Computed values

[DFT (PBEsol)] LaScO3 (P3m1, #156): mh* (harmonic average over directions) = 1.983 m_e
[PW91] Sr3Zr2HfO9 (P-3m1, #164): mh* (harmonic average over directions) = 1.268 m_e
[WC] Tl3VSe4 (I-43m, #217): mh* (harmonic average over directions) = 1.046 m_e
[revPBE] In3AlO6 (R3, #146), (0001) plane strained biaxially by +1.6%: mh* (harmonic average over directions) = 2.907 m_e
[rSCAN] ZrSn3S8, sheet, -1.2% biaxial strain in its plane: mh* (harmonic average over directions) = 0.379 m_e
[DFT (PBE)] MgCd2ZnTe4 (P3m1, #156): mh* (harmonic average over directions) = 0.248 m_e
[DFT (PBE)] Ga5P3As2 (R3m): mh* (harmonic average over directions) = 0.144 m_e
[DFT (PBE)] Pb2ZrTiO6 (P4/mmm, #123): mh* (harmonic average over directions) = 0.447 m_e
[PBEsol+D3(BJ)-ATM] SiCO4 (Cmmm, #65): mh* (harmonic average over directions) = 1.529 m_e
[DFT-LDA] In3Ga3S2Se4 (Cm, #8): mh* (harmonic average over directions) = 0.167 m_e
[DFT (PBE)] MgZnSn2O6 (R3): mh* (harmonic average over directions) = 2.055 m_e
[DFT (PBEsol)] LiCaAlF6 (LiCAF), under biaxial strain of +1.5% in the (0001) plane, other dimensions fixed (remark: doubtful): mh* (harmonic average over directions) = 8.059 m_e
[r2SCAN meta-GGA] Mg2Bi2O7 (C2/m, #12) (remark: doubtful): mh* (harmonic average over directions) = 1.476 m_e
[DFT (PBEsol)] YAlBN3 (P3m1, #156): mh* (harmonic average over directions) = 0.886 m_e
[DFT (PBE)] Ge2Sn3SiN8 (Pm, #6), (100) plane strained biaxially by -1.5% (remark: doubtful): mh* (harmonic average over directions) = 1.932 m_e
[DFT-LDA] beta-GeBr4, pressure: 2 GPa (remark: doubtful): mh* (harmonic average over directions) = 1.639 m_e
[r2SCAN+rVV10] Mg3GeO4 (Cm, #8) (remark: doubtful): mh* (harmonic average over directions) = 2.318 m_e
[DFT (PBEsol)] Mg2InGa3O8 (R-3m), +1.6% biaxial strain in the (0001) plane, other dimensions held (remark: doubtful): mh* (harmonic average over directions) = 1.558 m_e
[DFT (PBE)] YAlO3 (I4/mcm) (remark: doubtful): mh* (harmonic average over directions) = 2.067 m_e
[r2SCAN+SOC] fluorite HfO2: mh* (harmonic average over directions) = 0.712 m_e
[rev-vdW-DF2] γ-GaSe (R3m), +2.4% biaxial strain in the (0001) plane, other dimensions held (remark: doubtful: the gap is so narrow that the bands may be inverted): mh* (harmonic average over directions) = 0.096 m_e [experiment: GaSe (phase not stated): hole mass 0.5 m_e (density-of-states, approximate value, p-type, Hall constant)]
[DFT (PBEsol)] W2MoS3Se3, 2D sheet, biaxial in-plane strain ε = +2%: mh* (harmonic average over directions) = 1.691 m_e
[DFT-LDA] Pb2TiSnO6 (I4mm, #107), (001) plane strained biaxially by +0.8% (remark: doubtful): mh* (harmonic average over directions) = 0.615 m_e
[r2SCAN+SOC] SnWO5 (Pmc21), +2% uniaxial strain along [001], other dimensions held: mh* (harmonic average over directions) = 5.035 m_e, E_strained − E_unstrained = 0.705 meV per atom, uniaxial stress σ (positive in tension) = 0.706 GPa
[r2SCAN meta-GGA] wurtzite ZnS (P6_3mc, #186): mh* (harmonic average over directions) = 0.475 m_e [experiment: hole mass 0.49 m_e (in the basal plane, top)]
[DFT (PBEsol)] ZnTiBr6 (R-3, #148): mh* (harmonic average over directions) = 0.590 m_e
[mBJ] Au2BiInO4 (P-3m1, #164) (remark: doubtful): mh* (harmonic average over directions) = 0.812 m_e
[r2SCAN+D4] AgNO2 (Imm2, #44), uniaxial strain ε = +1.2% along [100]: mh* (harmonic average over directions) = 1.650 m_e, E_strained − E_unstrained = -0.023 meV per atom, uniaxial stress σ (positive in tension) = 0.228 GPa
[DFT (PBEsol)] Ba3SrMo4O16 (P1, #1), (010) plane strained biaxially by +1.5% (remark: doubtful): mh* (harmonic average over directions) = 3.107 m_e
[RPBE] Sn2HfS6 (P-3m1, #164) (remark: doubtful): mh* (harmonic average over directions) = 0.866 m_e
[DFT (PBE)] Y3TaO7 (Cmcm), +2% biaxial strain in the (001) plane: mh* (harmonic average over directions) = 1.711 m_e, E_strained − E_unstrained = 8.710 meV per atom, half-trace of the in-plane stress tensor (compression negative) = 5.282 GPa
[SCAN] GaAl3PAs3 (Cm, #8), uniaxial strain ε = +0.8% along [010]: mh* (harmonic average over directions) = 0.238 m_e